Simulation summary

| Crystal | Space group | System | Theory | Remark | Result | expt. |
|---|---|---|---|---|---|---|
| tetragonal ordered Cd₀.₆Zn₀.₄Se₀.₂Te₀.₈ | I4̄m2 | - | PET-OMat-S+D3(BJ) (machine-learned potential) | - | lowest optical phonon at the zone centre (negative if imaginary) 26.80 cm⁻¹ | - |
| trigonal InCdVBr₆ | P312 | - | HISS | - | computed band gap 0.00 eV | - |
| NaPd3B | P6/mmm | - | PET-OMAD-S (machine-learned potential) | - | elastic constant C11 203.9 GPa; elastic constant C12 95.95 GPa; elastic constant C13 56.72 GPa; elastic constant C33 304.1 GPa; elastic constant C44 -16.81 GPa | - |
| monoclinic HfSn₂S₄Se₂ | Cm | biaxially strained by +1.2% in the (001) plane | r2SCAN+D3(BJ) | - | volume 24.5 Å³/atom | - |
| Pd4Al3 | Immm | - | PET-OMAD-S (machine-learned potential) | - | shear modulus (Hill average) 44.87 GPa; Young's modulus (Hill average) 122.5 GPa; highest zone-centre vibration of the computed cell 347.1 cm⁻¹; Poisson's ratio (Hill average) 0.366; longitudinal speed of sound in a polycrystal 5.046 km/s; transverse speed of sound in a polycrystal 2.322 km/s | - |
| chalcopyrite magnesium germanium phosphide | - | - | HSE06 | - | computed smallest direct gap 2.124 eV | MgGeP2 (sphalerite, F-43m): band gap 2.0 eV |
| trigonal KNaAsH | P3m1 | - | HISS | - | computed smallest direct gap 2.087 eV; hole mass (harmonic mean over directions) 0.846 m_e; shear modulus (Hill average) 8.41 GPa; Young's modulus (Hill average) 21.67 GPa; elastic constant C11 43.07 GPa; elastic constant C12 16.83 GPa | - |
| tetragonal Sc₂InN₃ | I4/mmm | - | evGW0@PBEsol | - | computed smallest direct gap 1.742 eV | - |
| orthorhombic ordered BaZn₂Al₀.₅Ga₀.₅Ge | Amm2 | - | BEEF-vdW | - | volume 22.9 Å³/atom | - |
| monoclinic SnMoS₄ | Pm | - | HSE06+D3(BJ) | - | density of states within about 0.2 eV of the Fermi level 0.248 states/eV per atom | - |
| monoclinic Si₂S₃O | C2 | - | PBEsol+D3(BJ) | - | computed band gap 3.17 eV | - |
| ZrTi3S8 | R-3m | - | OFR2 | doubtful: the gap is so narrow that the bands may be inverted | mean electron effective mass 0.54 m_e | - |
| ZnHgSeTe | P3m1 | +1.5% biaxial strain in the (001) plane | Stillinger-Weber (force field) | - | volume 28.3 Å³/atom | - |
| orthorhombic Na₃HF₂ | Immm | - | LDA | - | computed band gap 4.11 eV | - |
| ZrPd3 | Pm-3m | - | PBEsol | - | density of states within about 0.2 eV of the Fermi level 0.396 states/eV per atom; mean Fermi velocity 2.612 10⁵ m/s | - |
| IrCuAl4 | R-3m | - | optB86b-vdW | - | volume 16.5 Å³/atom | - |
| tetragonal Cu₂ZnPbTe₄ | I4̄2m | - | PBEsol | metallic, and in good metals electrons carry most of the heat; the lattice part leaves out scattering by electrons, so may be too high | lowest optical phonon at the zone centre (negative if imaginary) 43.63 cm⁻¹; mean lattice thermal conductivity at 300 K 5.521 W/(m K); lattice thermal conductivity across the c axis at 300 K 5.775 W/(m K); lattice thermal conductivity along the c axis at 300 K 5.014 W/(m K); mean lattice thermal conductivity at 300 K with a single isotope of each element 5.591 W/(m K) | - |
| B1 zirconium monocarbide | - | uniaxial ε_[111] = +2%, ε_⊥ = 0 | HSEsol | without LO-TO splitting | highest zone-center phonon frequency 422 cm-1 | unstrained ZrC (Fm-3m): zone-centre TO phonon 13 THz (zone-centre optical mode, TO and LO not distinguished) |
| rhombohedral trinickel disulfide | - | - | HSE06 | - | volume 13.1 Å³/atom | volume 13.60 Å³/atom (diffraction) |
| monoclinic YSeO₃F | P2₁/m | - | r2SCAN | - | static dielectric constant 7.7 | - |
| SrLaAuS3 | Cmcm | on the lattice of SrYAuS3 | MACE-MPA-0 (machine-learned potential) | without LO-TO splitting | highest zone-center phonon frequency 286 cm-1 | - |
| rhombohedral Ti₄Pt | R3̄m | at the lattice parameters of V₄Pt | PBEsol | - | density of states within about 0.2 eV of the Fermi level 1.168 states/eV per atom | - |
| orthorhombic Ta₅Ru | Cmmm | uniaxial ε_[100] = +4.5%, ε_⊥ = 0 | PBEsol | - | lowest optical phonon at the zone centre (negative if imaginary) 98.92 cm⁻¹ | - |
| tetragonal K₂MnCl₄Br₂ | I4/mmm | - | PBEsol+U | - | computed band gap 0.00 eV | - |